Calculated properties

We ran HSE on the (102) face of chalcopyrite GaAgSe₂ (space group I-42d, No. 122) (outermost layer Se, subsurface Ag₂Ga₂Se₂, from the bulk band edges) and found that its ionization energy is 6.0 eV.
When the (011) face of CuYCaSe₂S (space group Cmcm, No. 63) (outermost layer Cu, subsurface Se, from the bulk band edges) is calculated with r²SCAN, the ionization energy is 5.6 eV.
We ran HSE on the (0001) face of MoS₂ (space group P6₃/mmc, No. 194) (outermost layer S, subsurface Mo, from the bulk band edges) and found that its ionization energy is 6.0 eV. Measurements on MoS2 (2H monolayer, P63/mmc) find an ionisation energy of 6.02 eV (monolayer, UPS).
When the (111) face of AgCa₅O₆ (space group C2/m, No. 12) (outermost layer Ca₂O₂, subsurface CaAgO₂, from the bulk band edges) is calculated with r²SCAN, the ionization energy is 3.7 eV.
When the (101) face of InNi₂Zr₂Sb (space group I-42d, No. 122) (outermost layer Ni, subsurface ZrSb, from the bulk band edges) is calculated with r²SCAN, the ionization energy is 4.2 eV.
We ran r2SCAN+rVV10 on the (10-1) face of SnCaSr₂Te₄ (space group P2/m, No. 10) (outermost layer SrSnTe₂, subsurface SrCaTe₂, from the bulk band edges) and found that its ionization energy is 4.8 eV.
We ran r²SCAN on the (10-11) face of SrBa₂O₃ (space group P-3m1, No. 164) (outermost layer half a plane of O, subsurface Ba, O and Sr, from the bulk band edges) and found that its ionization energy is 3.6 eV.
We ran r2SCAN+rVV10 on the (001) surface of TlAlBr4 (space group P2/c) (ending in half a plane of Tl over Br, from the bulk band edges) and found that its ionization energy is 6.6 eV.